First-principles data

According to HSE, SnPbGe2 (space group Pmc21) (-1.6% biaxial strain in the (001) plane) has a volume of 29.4 Å^3/atom.

According to LAK, spinel Si3N4 ([111] axis strained uniaxially by +3%) has a volume of 8.5 Å^3/atom. Experiment gives unstrained Si3N4 (P63/m) a volume of 10.39 Å³/atom (150 K, diffraction).